Simulation summary

r²SCAN run on cubic zirconium carbide, (001)-plane biaxial strain: -1.5% finished: volume = 13 A^3/atom [expt.: unstrained ZrC (Fm-3m): volume = 12.98 Å³/atom (298 K, diffraction)]
rSCAN run on lithium cyanamide in I4/mmm, P = 9 GPa finished: calculated minimum direct band gap = 4.248 eV
PBE run on B11 ZrAg in P4/nmm finished: DOS within ~0.2 eV of EF = 0.578 states/eV per atom, average Fermi velocity = 4.823 10⁵ m/s
PBE run on TiMo2 in I4/mmm finished: formation energy = -0.2 eV/atom
HSE06@PBE run on rock-salt barium selenide in Fm-3m, -1.5% uniaxial deformation along [110], cell otherwise fixed finished: calculated bandgap energy = 2.7 eV [expt.: unstrained BaSe (NaCl type, Fm-3m): band gap = 3.42 eV (single crystal, 2 K, indirect, X conduction band to Γ valence band)]
HSE06 run on boron phosphide in F-43m, lattice parameters set to BAs values finished: calculated minimum direct band gap = 4.151 eV [expt.: BP (F-43m): smallest direct gap = 4.25 eV (film, photo- and electroreflectance)]
GFN1-xTB (tight binding) run on rock-salt lead telluride in Fm-3m finished: modulus of rigidity (Hill average) = 49.60 GPa, isotropic Young's modulus in the Voigt–Reuss–Hill (VRH) scheme = 127.0 GPa, elastic stiffness c11 = 319.0 GPa, elastic stiffness c12 = -15.06 GPa, elastic stiffness c44 = 14.91 GPa, Poisson's ratio νH in the Hill approximation = 0.280 [expt.: shear modulus = 22 GPa (cubic, 293 K, polycrystal average from single-crystal data), Young's modulus = 54.1 GPa (rock salt, ultrasonic sound velocity), C11 = 107.95 GPa (altaite, 298 K), C12 = 7.64 GPa (altaite, 298 K), C44 = 13 GPa (302 K, ultrasonic pulse-echo), Poisson's ratio = 0.26]
PET-OMat-S (machine-learned potential) run on Al2AsSb in P-4m2 (remark: doubtful) finished: average κL at room temperature = 37.74 W m⁻¹ K⁻¹, phonon thermal conductivity perpendicular to the c-axis at room temperature = 39.73 W m⁻¹ K⁻¹, κph ∥ c at room temperature = 33.76 W m⁻¹ K⁻¹, mean phonon thermal conductivity κph at room temperature, excluding phonon-isotope scattering = 38.38 W m⁻¹ K⁻¹